Computed values

According to DFT (LDA), 3R-indium monoselenide has a computed energy band gap of 0.2 eV. Experiment gives it a band gap of 1.32 eV (rhombohedral, indirect).

According to WC, Au2 Cs3 I1 [P4/mmm] has a computed energy band gap of 1.5 eV.

At the PBEsol+DMFT level, rhombohedral vanadium sesquioxide (+1% isotropic strain within the (11-20) plane) shows a computed energy band gap of 0.0 eV. When unstrained V2O3 (C2/c) is measured, the band gap is 0.6 eV (at an unstated temperature).

According to DFT-HSE06, Mg1 N1 O1 Y1 [Pmc2_1] has a computed energy band gap of 2.6 eV.

According to DFT-HSE06, Ag2 Cd1 Ge1 S4 [I-42m] (ε_[100] = -1%, uniaxial) has a computed energy band gap of 1.7 eV. In the lab, unstrained Ag2 Cd1 Ge1 S4 (orthorhombic, Pna2_1, Pna21) shows a band gap of 2.32 eV.

At the r²SCANh level, zirconia [C2/m] shows a computed energy band gap of 5.8 eV. Measurements on ZrO2 (phase not stated) find a band gap of 5.8 eV (indirect).

According to optB88-vdW, Ba2 P1 [I4_1/amd] (constrained to the Sr2P lattice) has a computed energy band gap of 0.0 eV.

At the DFT-r2SCAN level, titanium monosulfide [P6_3/mmc] (-2.4% isotropic strain within the (10-10) plane) shows a computed energy band gap of 0.0 eV.

According to DD-RSH-CAM, CuC2NH2Br [P-1] has a computed energy band gap of 3.9 eV.

At the HSE12s level, Ru1 Ti3 [Fm-3m] shows a computed energy band gap of 0.0 eV.

At the DFT-HSE06 level, NaAgF6 [R-3m] (at 1.5 GPa) shows a computed energy band gap of 3.0 eV.

According to WC, CaAlLaAg [P4mm] (on the lattice of CaMgLaAg) has a computed energy band gap of 0.0 eV.

At the DFT (LDA) level, Ti1 Zn3 [P6_3/mmc] shows a computed energy band gap of 0.0 eV.

According to DFT-r2SCAN, silver phosphate [P-3m1] has a computed energy band gap of 0.4 eV.

At the PBEsol+U+SOC level, MnAlF5 [Immm] shows a computed energy band gap of 4.4 eV.

At the r²SCAN+D3(BJ)-ATM level, B2 In1 N2 P1 [P3m1] shows a computed energy band gap of 0.0 eV.